Calculated properties

We ran SevenNet-0 (machine-learned potential) on PbZrS2F2 (P4mm) and found that its Voigt–Reuss–Hill shear modulus is 13.50 GPa, its modulus of elasticity (Hill average) is 34.22 GPa, its elastic constant C11 is 103.9 GPa, its elastic constant C12 is 21.90 GPa, its elastic constant C13 is 15.65 GPa and its elastic constant C33 is 12.93 GPa.
When YAgGe (P-62m) is calculated with PET-MAD-S 1.6 (machine-learned potential), the Voigt–Reuss–Hill shear modulus is 49.20 GPa, the modulus of elasticity (Hill average) is 123.4 GPa, the elastic constant C11 is 139.6 GPa, the elastic constant C12 is 44.09 GPa, the elastic constant C13 is 60.84 GPa and the elastic constant C33 is 145.0 GPa.
When tetragonal LaVO2S (P4/mmm, #123) is calculated with PET-OMat-S (machine-learned potential), the Voigt–Reuss–Hill shear modulus is 54.04 GPa, the modulus of elasticity (Hill average) is 141.6 GPa, the elastic constant C11 is 241.6 GPa, the elastic constant C12 is 139.6 GPa, the elastic constant C13 is 32.76 GPa and the elastic constant C33 is 242.6 GPa.
When R8 Ge (R-3) is calculated with PET-OMAD-S (machine-learned potential), the Voigt–Reuss–Hill shear modulus is 36.78 GPa, the modulus of elasticity (Hill average) is 91.19 GPa, the energy relative to the lonsdaleite phase is 104.2 meV per atom, the polycrystalline Poisson's ratio ν (Hill average) is 0.240, the Vickers hardness (empirical model) is 5.553 GPa and the polycrystalline longitudinal sound velocity is 4.262 km s⁻¹. When Ge (Fd-3m) is measured, the shear modulus is 56.46 GPa, the Young's modulus is 130 GPa, the Poisson's ratio is 0.28 and the longitudinal speed of sound is 5.5 km/s (single crystal). When Ge (diamond, Fd-3m) is measured, the Knoop hardness is 800 kgf/mm² (298 K).
We ran SevenNet-l3i5 (machine-learned potential) on hexagonal ordered Hf0.5Zr0.5MnSi (P-62m, #189) and found that its Voigt–Reuss–Hill shear modulus is 52.47 GPa, its modulus of elasticity (Hill average) is 137.9 GPa, its elastic constant C11 is 190.2 GPa, its elastic constant C12 is 82.90 GPa, its elastic constant C13 is 107.1 GPa and its elastic constant C33 is 142.2 GPa.
We ran MACE-MPA-0 (machine-learned potential) on orthorhombic HfVMn (Imma, #74) and found that its Voigt–Reuss–Hill shear modulus is 65.78 GPa, its modulus of elasticity (Hill average) is 176.8 GPa, its polycrystalline Poisson's ratio ν (Hill average) is 0.344, its polycrystalline longitudinal sound velocity is 5.172 km s⁻¹, its isotropic aggregate V_S is 2.521 km s⁻¹ and its Debye characteristic temperature from elastic data is 340.3 K.
We ran SevenNet-l3i5 (machine-learned potential) on rhombohedral CuO (R-3m, #166) (using the NiO cell parameters) and found that its Voigt–Reuss–Hill shear modulus is 37.81 GPa, its modulus of elasticity (Hill average) is 105.8 GPa, its polycrystalline Poisson's ratio ν (Hill average) is 0.399, its polycrystalline longitudinal sound velocity is 5.670 km s⁻¹, its isotropic aggregate V_S is 2.322 km s⁻¹ and its Debye characteristic temperature from elastic data is 370.5 K. In the lab, unstrained CuO (C2/c) shows a shear modulus of 47 GPa (polycrystal, measured elastic data extrapolated to full density), a Young's modulus of 125 GPa (polycrystal, measured elastic data extrapolated to full density), a Poisson's ratio of 0.31 (polycrystal, measured elastic data extrapolated to full density) and a Debye temperature of 390 K (calorimetric, low-temperature heat capacity).
We ran PET-OMat-S (machine-learned potential) on monoclinic ordered NiGe0.25Si0.75 (Pm, #6) and found that its Voigt–Reuss–Hill shear modulus is 59.69 GPa, its modulus of elasticity (Hill average) is 158.8 GPa, its polycrystalline Poisson's ratio ν (Hill average) is 0.330, its polycrystalline longitudinal sound velocity is 6.015 km s⁻¹, its isotropic aggregate V_S is 3.029 km s⁻¹ and its Debye characteristic temperature from elastic data is 435.8 K.
When zinc-blende GaP (F-43m, #216) is calculated with r2SCAN+D4, the Voigt–Reuss–Hill shear modulus is 58.75 GPa, the modulus of elasticity (Hill average) is 145.6 GPa, the elastic constant C11 is 144.6 GPa, the elastic constant C12 is 67.01 GPa and the elastic constant C44 is 77.62 GPa. When it is measured, the shear modulus is 56.5 GPa, the Young's modulus is 140 GPa, the C11 is 141.2 GPa (cubic ZnS structure), the C12 is 63 GPa (293 K) and the C44 is 70.3 GPa (cubic).
When rhombohedral MgSiCSe (R3m, #160) is calculated with MACE-MPA-0 (machine-learned potential), the Voigt–Reuss–Hill shear modulus is 13.41 GPa, the modulus of elasticity (Hill average) is 36.83 GPa, the elastic constant C11 is 72.29 GPa, the elastic constant C12 is 35.90 GPa, the elastic constant C13 is 27.43 GPa and the elastic constant C33 is 113.7 GPa.
We ran PBE on trigonal ordered ZnS0.5Se0.5 (P3m1, #156) and found that its Voigt–Reuss–Hill shear modulus is 28.99 GPa, its modulus of elasticity (Hill average) is 75.34 GPa, its elastic constant C11 is 103.2 GPa, its elastic constant C12 is 46.37 GPa and its elastic constant C13 is 35.42 GPa.
When rhombohedral ordered Mg0.5Hg0.5Ac2Ge (R-3m, #166) is calculated with PET-OMat-S (machine-learned potential), the Voigt–Reuss–Hill shear modulus is 13.26 GPa, the modulus of elasticity (Hill average) is 36.02 GPa, the elastic constant C11 is 61.97 GPa, the elastic constant C12 is 34.75 GPa, the elastic constant C13 is 29.91 GPa and the elastic constant C33 is 66.56 GPa.
We ran GFN1-xTB (tight binding) on V5HfCN5 (P3m1) and found that its Voigt–Reuss–Hill shear modulus is 75.51 GPa, its modulus of elasticity (Hill average) is 199.2 GPa, its elastic constant C11 is 323.5 GPa, its elastic constant C12 is 192.8 GPa, its elastic constant C13 is 92.41 GPa and its elastic constant C33 is 278.2 GPa.
We ran PBEsol on rhombohedral LaSc2RuO6 (R3, #146) and found that its Voigt–Reuss–Hill shear modulus is 42.18 GPa, its modulus of elasticity (Hill average) is 116.3 GPa, its elastic constant C11 is 227.8 GPa, its elastic constant C12 is 151.5 GPa, its elastic constant C13 is 121.7 GPa and its elastic constant C33 is 199.7 GPa.
When cubic RuAl (Pm-3m, #221) (using the NiAl cell parameters) is calculated with PET-OMat-S (machine-learned potential), the Voigt–Reuss–Hill shear modulus is 143.7 GPa, the modulus of elasticity (Hill average) is 376.2 GPa, the elastic constant C11 is 461.7 GPa, the elastic constant C12 is 260.7 GPa, the elastic constant C44 is 182.7 GPa and the polycrystalline Poisson's ratio ν (Hill average) is 0.309. When unstrained RuAl (Pm-3m) is measured, the shear modulus is 106 GPa (polycrystal, experimental column of Table 8), the Young's modulus is 271 GPa (polycrystal, experimental column of Table 8) and the Poisson's ratio is 0.28 (polycrystal, experimental column of Table 8).
When tetragonal AgCu11Al4 (P-4m2, #115) is calculated with EAM (force field) (remark: doubtful: it relaxed to a cell whose proportions differ from the given one's by over 8%), the Voigt–Reuss–Hill shear modulus is 24.93 GPa, the modulus of elasticity (Hill average) is 69.18 GPa, the elastic constant C11 is 125.1 GPa, the elastic constant C12 is 81.56 GPa, the elastic constant C13 is 98.66 GPa and the elastic constant C33 is 115.0 GPa.